DFT results

Crystal, Symmetry, Case, expt., Theory, Remark, Magnetic moment [μB/atom]
Ti13Ta9Ni8, R3m, -, -, DFT (PBE), -, 0.0
NbVO4, I-4m2, -, -, DFT (PBEsol), -, 0.3
ZnLu2EuO5, I4/mcm, -, -, PBE+U, -, 0.8
Co2SrP2, I4/mmm, "under uniaxial strain of +1.6% in the [001] direction, other dimensions fixed", -, DFT (PBEsol), -, 0.1
spinel Ni2ZnO4, -, -, -, r2SCAN+rVV10, -, 0.3
NiPtFe2, I4/mmm, -, -, LAK, -, 1.8
LiFe2Al3O8, R3m, -, -, PBE+U, -, 0.0
Fe3TeO6, R3, "+1.5% uniaxial strain along [0001], other dimensions held", -, DFT (PBE), -, 0.4
Fe4NbSc, P-6m2, under 5 GPa, "Sc0.5Nb0.5Fe2 (alloy, P63/mmc) at ambient pressure: saturation moment per atom = 0.1433 μB (4 K, magnetometry)", revPBE, -, 0.9
ZnAgMn2, P4/mmm, -, -, DFT (PBE), -, 0.0
Ta2Fe2SrO9, Cmc2_1, -, -, r2SCAN meta-GGA, -, 0.0
FeCd13, C2/m, -, -, DFT (PBEsol), -, 0.1
Pd3Co3FeMn, R-3m, -, -, WC, -, 1.5
FeNiGe, P63/mmc, +0.8% biaxial strain in the (11-20) plane, -, DFT (PBE), -, 0.8
VNb4N5, I4/mmm, -, -, HSE06 hybrid DFT, -, 0.2
L12 Co3Ti, -, -, -, DFT (PBE), -, 0.7
MnVAsP, P3m1, -, -, DFT (PBEsol), -, 0.4
NbOsCo3Cu3, P-4m2, -, -, WC, -, 0.4
Mo2Fe, P-3m1, "P-3m1 site ordering, fraction of unlike pairs = 67%", -, DFT (PBEsol), -, 0.6
B2 TiCo, Pm-3m, -, -, DFT (PBE), -, 0.4
Co2Pd2SiGe, P-6m2, -, -, DFT-LDA, not the ground state, 0.1
cubic perovskite strontium cobaltate, -, -, saturation moment per atom = 0.5 μB (cubic perovskite), DFT (PBE), -, 0.5
chromium(III) oxide chloride (CrOCl), -, sheet, -, DFT (PBEsol), -, 1.0
CaCu5-type Co5La, -, uniaxial strain ∥ [1-100]: -1%, "unstrained Co5La (P6/mmm): net moment = 1.41 μB/atom (at 4.2 K, by magnetisation measurements)", DFT (PBEsol), -, 1.1
CrZrN2, P4/mmm, ε_biax = +0.75% in the (001) plane, -, r2SCAN meta-GGA, -, 0.8
Cr2F3Cl3, -, "sheet, +0.8% uniaxial strain in its plane, at right angles to a shortest lattice vector", -, DFT (PBEsol), -, 0.8
BiGaFe6, P-6m2, ferromagnetic, -, DFT (PBE), -, 1.8
Y3Fe3Sb4, Fdd2, -, -, DFT (PBE), -, 0.0
InNi2MnHf, P4_2/mnm, -, -, DFT (PBE), -, 0.7
AlMn2P2, Cmmm, -, -, r2SCAN meta-GGA, -, 1.0
Co2FeRb3F9, P6_3/mmc, -, -, r2SCAN meta-GGA, -, 0.4
RuCo2O4, Imma, "under uniaxial strain of +2% in the [010] direction, other dimensions fixed", -, DFT (PBE), -, 0.4